Computed values

PET-OMat-S+D3(BJ) (machine-learned potential) gives AlBNP (space group P-6m2, no. 187) ((0001)-plane biaxial strain: +0.75%) (remark: without LO-TO splitting) a highest zone-center phonon frequency of 1004 cm⁻¹. MACE-MPA-0 (machine-learned potential) gives SnZn3Zr4O12 (space group Im-3, no. 204) (remark: without LO-TO splitting) a highest zone-center phonon frequency of 688 cm⁻¹. r²SCAN predicts that NiSe (space group P4_2/mmc, no. 131) (-3% strain applied along the [001] axis) (remark: without LO-TO splitting) has a highest zone-center phonon frequency of 315 cm⁻¹. LDA+U gives Sc3Tl (space group Pm-3m, no. 221) (remark: without LO-TO splitting) a highest zone-center phonon frequency of 236 cm⁻¹. Tersoff (force field) gives Ge3Si (space group P-4m2, no. 115) (+2% strain applied along the [001] axis) (remark: without LO-TO splitting) a highest zone-center phonon frequency of 422 cm⁻¹. DFT-LDA predicts that P (space group Cmce, no. 64) (+1% biaxial strain in (010), no Poisson relaxation) (remark: without LO-TO splitting) has a highest zone-center phonon frequency of 440 cm⁻¹. When unstrained P (orthorhombic A17 black phosphorus, Cmce) is measured, the highest zone-centre phonon is 467 cm⁻¹ (Raman). PET-OMat-S (machine-learned potential) gives CsCl-type FeRh ((001)-plane biaxial strain: -3%) (remark: without LO-TO splitting) a highest zone-center phonon frequency of 213 cm⁻¹. GGA-PBE gives Zn2SSe (space group P3m1, no. 156) (remark: without LO-TO splitting) a highest zone-center phonon frequency of 287 cm⁻¹. GGA-PBEsol predicts that HfSi7C8 (space group Pm) (remark: without LO-TO splitting) has a highest zone-center phonon frequency of 880 cm⁻¹. PET-OMat-S (machine-learned potential) predicts that TaVIr2 (space group P4/mmm, no. 123) (remark: without LO-TO splitting) has a highest zone-center phonon frequency of 277 cm⁻¹. GGA-PBE predicts that CoAl2 (space group Cmmm, no. 65) (remark: without LO-TO splitting) has a highest zone-center phonon frequency of 467 cm⁻¹. PBE+D3(BJ) gives wurtzite BN ((0001)-plane biaxial strain: +1.5%) (remark: without LO-TO splitting) a highest zone-center phonon frequency of 1103 cm⁻¹. Experiment gives unstrained BN (hexagonal, AA' stacking, P63/mmc) a highest zone-centre phonon of 1366 cm⁻¹ (Raman spectroscopy). MACE-MPA-0 (machine-learned potential) gives AlIn3O6 (space group R3, no. 146) (remark: without LO-TO splitting) a highest zone-center phonon frequency of 607 cm⁻¹. PBE+D3 predicts that NaCl-type InTe (under 4.5 GPa pressure) (remark: without LO-TO splitting) has a highest zone-center phonon frequency of 106 cm⁻¹. PET-OMat-S (machine-learned potential) gives Sn2SbVO6 (space group Pmm2, no. 25) (remark: without LO-TO splitting) a highest zone-center phonon frequency of 843 cm⁻¹. GGA-PBE predicts that NiAs-type ScTe ((0001)-plane biaxial strain: +2%) (remark: without LO-TO splitting) has a highest zone-center phonon frequency of 210 cm⁻¹.